At the PW91 level, ScZrTaV (Pmm2, No. 25) (+1.5% biaxial strain parallel to (001)) shows a density of states within about 0.2 eV of the Fermi level of 1.129 states/eV per atom and a mean Fermi velocity of 3.064 10⁵ m/s.

At the DFT (PBEsol) level, HfZrTiN3 (Imm2, No. 44) (-0.75% biaxial strain parallel to (001)) shows a volume of 10.8 Å³/atom.

According to DFT (PBE), Ga5Bi (R-3m) has a formation energy of 0.07 eV/atom.

At the DFT (PBEsol) level, PtNi3Cu2Al4 (P3m1, No. 156) shows a formation energy of -0.44 eV/atom.

At the revPBE level, Ni4MgGa (P-6m2) (at 10 GPa) shows a volume of 11.9 Å³/atom.

According to HSE06 hybrid DFT, a sheet of AsSbSeTe2 (+3% biaxial strain in its plane) has an electron affinity of 4.74 eV.

At the DFT (PBE) level, Mg2Hg2Se3Te (Pm) (remark: doubtful: it includes the strain energy of another functional's geometry) shows a formation energy of -0.72 eV/atom.

At the PBE0@PBE level, wurtzite MgTe shows a calculated band gap of 3.82 eV. When it is measured, the band gap is 3.49 eV (β, wurtzite, direct).

At the PBE0@PBE level, a 2D form of BiAsSeTe2 shows a calculated band gap of 1.53 eV.

According to GLLB-SC, CsGaS2-mC16 has a calculated smallest direct gap of 5.569 eV.

According to DFT (PBE), monoclinic CuF2 (-3% strain applied along the [001] axis) (remark: not the ground state) has a longest distance from F to its first shell of neighbours of 1.943 Å.

At the DFT-LDA level, Ca2NBr (R-3m) (+2.25% biaxial strain in the (0001) plane) shows a volume of 19.9 Å³/atom.

At the AM05 level, Hf3VWC5 (R3m, No. 160) (in the unit cell of Ti3VWC5) shows a density of states within about 0.2 eV of the Fermi level of 0.280 states/eV per atom.

At the DFT (PBE) level, Hf3ZrC2N2 (P4mm, No. 99) shows a density of states within about 0.2 eV of the Fermi level of 0.203 states/eV per atom.

According to PET-MAD-S 1.6 (machine-learned potential), GaAlPSb (P3m1, No. 156) (remark: without LO-TO splitting) has a highest zone-center phonon of 413 cm-1.

At the DFT (PBE) level, Ga3AlP2As2 (I2_12_12_1, No. 24) shows a formation energy of -0.42 eV/atom.

At the rVV10 level, InGaSSe (P-6m2, No. 187) (+1% biaxial strain parallel to (0001)) shows a calculated smallest direct gap of 0.301 eV.

At the PW91 level, ordered Si0.5Ge0.25Sn0.25 (R3m, No. 160) ([11-20], [0001] shear strain component = +1.5%) shows a density of states within about 0.2 eV of the Fermi level of 0.048 states/eV per atom, an energy relative to the unstrained cell of 0.682 meV/atom and a shear stress of 0.566 GPa.

According to r2SCAN0, vacancy-ordered double perovskite Rb2SnCl6 (Fm-3m, No. 225) has a calculated smallest direct gap of 4.840 eV. Measurements on Rb2SnCl6 (Fm-3m) find an optical gap of 4.42 eV (powder, diffuse reflectance).

At the DFT (PBEsol) level, a sheet of TaWS2Se2 shows a mean distance to the nearest neighbour of 2.457 Å, a height between the outermost atoms of 3.239 Å, a lattice constant a of 3.294 Å, a lattice constant b of 5.718 Å and a mean distance from the Ta site to its 6 nearest neighbours of 2.506 Å.

According to r2SCAN meta-GGA, SnGe2Si2 (Cm) has a shortest distance from Ge to its first shell of neighbours of 2.393 Å and a longest distance from Ge to its first shell of neighbours of 2.637 Å.

According to DFT (PBE), FeB-type TiSi (Pnma, No. 62) (-2.4% strain applied along the [010] axis) has a volume of 14.8 Å³/atom.

At the GW (G0W0@PBE) level, ordered In0.25Sc0.75N (P-6m2, No. 187) shows a calculated smallest direct gap of 1.807 eV.

According to RPBE, SrSnO3 (Pm-3m, No. 221) (external pressure of 10 GPa) has a volume of 13.5 Å³/atom. When SrSnO3 (Pnma) at ambient pressure is measured, the volume is 13.13 Å³/atom (diffraction).